Computed values

Q: What does PBEsol give for Cs6OI4 (space group R-3c)?
A: The mean electron mass is 0.33 m_e.

Q: What does LDA give for hcp Au?
A: The volume is 16.9 Å³/atom.
In experiments on it, the volume is 17.77 Å³/atom (diffraction).

Q: What does PBE give for SnGeSi6 (space group R3m)?
A: The elastic constant C33 is 157.1 GPa, the elastic constant C44 is 47.62 GPa, the Poisson's ratio (Hill average) is 0.219, the Vickers hardness (empirical estimate) is 7.851 GPa, the longitudinal speed of sound in a polycrystal is 6.593 km/s and the transverse speed of sound in a polycrystal is 3.954 km/s.

Task: estimate the MACE-MPA-0 (machine-learned potential) result for α-GeTe (space group R3m) ((0001)-plane biaxial strain: +3%) (remark: without LO-TO splitting).
Answer: top optical phonon 125 cm-1
Experimentally, unstrained GeTe (rhombohedral, R3m) has a highest zone-centre phonon of 122 cm⁻¹ (A1 mode, Raman).

Task: estimate the MACE-MPA-0 (machine-learned potential) result for PdCo2NiSi8 (space group C2/m).
Answer: lowest optical phonon at the zone centre (negative if imaginary) 68.78 cm⁻¹

Task: estimate the PET-OMat-S (machine-learned potential) result for HfZrO4 (space group Pmmn) (ε = +1.6% along [001], all other strain components zero).
Answer: energy relative to the unstrained cell 2.299 meV/atom and uniaxial stress, positive in tension 3.876 GPa

Q: What does PBEsol give for Ba2ZrSnO6 (space group P4/mmm)?
A: The lowest optical phonon at the zone centre (negative if imaginary) is 82.28 cm⁻¹, the mean electronic relative permittivity is 4.700, the long-wavelength refractive index (mean over directions) is 2.168 and the birefringence (extraordinary less ordinary index) is -0.007.

Q: What does PET-OMat-S (machine-learned potential) give for RuFe3C4 (space group R3)?
A: The shear modulus (Hill average) is 116.0 GPa, the Young's modulus (Hill average) is 291.8 GPa, the elastic constant C11 is 388.6 GPa, the elastic constant C12 is 117.1 GPa, the elastic constant C13 is 77.98 GPa and the elastic constant C33 is 481.9 GPa.